SrHfRu6Si4 in P6/mmm
functional: DFT (PBEsol)
length of lattice vector a: 5.474 Å
c-axis length: 7.268 Å
calculated density: 8.672 g/cm3
mean nearest-neighbor separation: 2.517 Å

lead tin telluride PbSn₄Te₅ in I4/mmm, #139
functional: BLYP
remark: doubtful: it includes the strain energy of another functional's geometry
enthalpy of formation: -0.27 eV per atom

GeSc₄Te₇ in P-3m1, #164, ε_biax = -1.6% in the (0001) plane
functional: DFT (PBE)
remark: doubtful: the gap is so narrow that the bands may be inverted
electron band mass: 0.55 mₑ

cubic barium zirconate in Pm-3m, #221, P = 1.5 GPa
functional: DFT (PBE)
length of lattice vector a: 4.214 Å
calculated density: 6.135 g/cm3
mean nearest-neighbor separation: 2.282 Å
minimum distance from Ba to its nearest neighbors: 2.980 Å
maximum first-shell Ba–neighbour separation r_max: 2.980 Å
(V − V0)/V0: -0.975 %
experiment: BaZrO3 (Pm-3m) at ambient pressure: density 6.26 g/cm³ (pycnometry); BaZrO3 (cubic perovskite, Pm-3m) at ambient pressure: a = 4.181 Å

barium hafnium titanium oxide Ba₃HfTi₂O₉ in P4/mmm, #123
functional: optB88-vdW
remark: doubtful: it includes the strain energy of another functional's geometry
enthalpy of formation: -3.72 eV per atom

InSc₄BN₆ in Cm, #8
functional: DFT (PBEsol)
calculated band gap Eg: 1.18 eV

lithium tantalum niobium sulfide Li₂TaNbS₆ in R3, #146
functional: MACE-MPA-0 (machine-learned potential)
elastic constant C44: 13.96 GPa
Poisson's ratio (Hill): 0.258
longitudinal wave velocity of the polycrystalline aggregate: 3.863 km/s
S-wave velocity of the polycrystalline material: 2.208 km/s
Debye temperature from elastic wave velocities: 269.0 K

Ru9Rh in P-6m2, -3% biaxial strain in the (0001) plane
functional: SevenNet-0 (machine-learned potential)
strain energy Es: 12.08 meV atom⁻¹
half-trace of the in-plane stress tensor (compression negative): -4.249 GPa

W4S7Se in P3m1, +0.5% biaxial strain in the (0001) plane
functional: PBE+D3(BJ)
remark: doubtful
electron band mass: 0.57 mₑ

ordered Sn₀.₅Ge₀.₅O₂ in P2/c, #13, ε_biax = -2% in the (001) plane
functional: WC
calculated band gap Eg: 1.22 eV

ordered Ga₀.₅Al₀.₅P in R3m, #160
functional: DFT (PBE)
remark: without LO-TO splitting
highest optical phonon frequency at Γ: 426 cm⁻¹

TiSnO₂S in P4/mmm, #123
functional: optB88-vdW
average DOS within approximately ±0.2 eV of the Fermi level: 0.078 states/eV per atom

monoclinic HfO2 in P21/c, -4.5% biaxial strain in the (010) plane
functional: PET-MAD-S 1.6 (machine-learned potential)
volume per atom: 10.9 Å^3/atom
experiment: unstrained HfO2 (P21/c): volume 11.53 Å³/atom (diffraction)

magnesium zinc oxide MgZn₂O₃ in P3m1, #156, ε_biax = -1.5% in the (0001) plane
functional: DFT (PBE)
hole effective mass mh* harmonically averaged over directions: 0.822 mₑ
strain energy Es: 3.838 meV atom⁻¹
half-trace of the in-plane stress tensor (compression negative): -3.241 GPa

ordered Nb₀.₇₅Ta₀.₂₅Co₃ in R-3m, #166
functional: SevenNet-0 (machine-learned potential)
bulk modulus B0: 224 GPa

NdLa in R-3m
functional: DFT (PBE)
volume per atom: 35.5 Å^3/atom

CrRuCN in P6₃mc, #186, P = 2.5 GPa
functional: MACE-MPA-0 (machine-learned potential)
volume per atom: 8.6 Å^3/atom

WMn intermetallic in R-3m, #166
functional: r2SCAN meta-GGA
remark: not the ground state; doubtful: it includes the strain energy of another functional's geometry
ΔE relative to Cmmm: 228.4 meV atom⁻¹

Pb₅C₄Ge in R3m, #160
functional: rVV10
enthalpy of formation: 1.26 eV per atom

MoSe2, sheet, +1.2% uniaxial strain in its plane, at right angles to a shortest lattice vector
functional: DFT-LDA
calculated lowest direct bandgap: 1.583 eV

NiAgAsCl in R3m, #160, ε_biax = +1.6% in the (0001) plane
functional: DFT (PBEsol)
volume per atom: 18.0 Å^3/atom

ScYSi₂O₇ in C2, #5, ε_biax = -2% in the (001) plane
functional: DFT (PBE)
strain energy Es: 7.225 meV atom⁻¹
half-trace of the in-plane stress tensor (compression negative): -4.525 GPa

rutile-type cobalt(II) fluoride
functional: DFT (PBE)
largest local spin magnetic moment μ_spin: 2.631 Bohr magnetons
experiment: ordered moment 2.57 μB (for Co, at a low temperature)

SnCs₂GeCl₆ in Pm, #6
functional: AM05
remark: doubtful
hole effective mass mh* harmonically averaged over directions: 1.341 mₑ